Calculated properties

Within r²SCAN, MnP-type zirconium monotelluride is found to have a lattice constant a of 7.426 Å, a lattice constant b of 3.816 Å, a lattice constant c of 6.997 Å, a density of 7.332 g/cm³, a mean distance to the nearest neighbour of 2.883 Å and a mean distance from Te to its 6 nearest neighbours of 2.978 Å. When it is measured, a = 7.391, b = 3.772, c = 6.943 Å (293 K, diffraction, on the paper's own axes).
Within r²SCAN, ordered AlP₀.₆As₀.₄ [Imm2, no. 44] (at 1 GPa) is found to have a lattice constant a of 3.913 Å, a lattice constant b of 19.55 Å, a lattice constant c of 5.529 Å, a density of 2.965 g/cm³, a mean distance to the nearest neighbour of 2.378 Å and a shortest distance from As to its first shell of neighbours of 2.429 Å.
LaCuS2 [P3m1] was studied in HSE, where its lattice constant a equals 4.135 Å, its lattice constant c equals 6.250 Å, its density equals 4.784 g/cm³, its mean distance to the nearest neighbour equals 2.479 Å, its shortest distance from La to its first shell of neighbours equals 2.804 Å and its longest distance from La to its first shell of neighbours equals 2.949 Å. Experiment gives LaCuS2 (monoclinic, P21/c) a density of 5.3 g/cm³ (single crystal, X-ray density).
Within r²SCAN, Ni₂B (dinickel boride) [I4/mcm, no. 140] (at 1.5 GPa) is found to have a lattice constant a of 4.920 Å, a lattice constant c of 4.205 Å, a density of 8.368 g/cm³, a mean distance to the nearest neighbour of 2.107 Å, a shortest distance from Ni to its first shell of neighbours of 2.109 Å and a longest distance from Ni to its first shell of neighbours of 2.679 Å. Experiment gives Ni2B (CuAl2 type, I4/mcm) at ambient pressure a density of 7.9 g/cm³. Experiment gives Ni2B (I4/mcm) at ambient pressure a = 4.99 Å.
Ni₅Al [Cmmm, no. 65] (-3% uniaxial strain along [001]) was studied in r²SCAN, where its lattice constant a equals 3.565 Å, its lattice constant b equals 10.64 Å, its lattice constant c equals 3.399 Å, its density equals 8.258 g/cm³, its mean distance to the nearest neighbour equals 2.442 Å and its shortest distance from Ni to its first shell of neighbours equals 2.433 Å.
CaMo2O4 [I41/amd] was studied in r²SCAN, where its lattice constant a equals 6.848 Å, its lattice constant c equals 7.174 Å, its density equals 5.844 g/cm³ and its mean distance to the nearest neighbour equals 2.147 Å.
Within r²SCAN, ordered AlP₀.₅As₀.₅ [P4̄m2, no. 115] (at 4 GPa) is found to have a lattice constant a of 3.884 Å, a lattice constant c of 5.491 Å, a density of 3.205 g/cm³, a mean distance to the nearest neighbour of 2.365 Å, a shortest distance from P to its first shell of neighbours of 2.352 Å and a longest distance from P to its first shell of neighbours of 2.352 Å.
Within HSE, NaLi2Sb [Fm-3m] is found to have a lattice constant a of 6.798 Å, a density of 3.354 g/cm³, a mean distance to the nearest neighbour of 2.944 Å, a mean distance from Li to its 8 nearest neighbours of 2.944 Å and a mean distance from Na to its 8 nearest neighbours of 2.944 Å.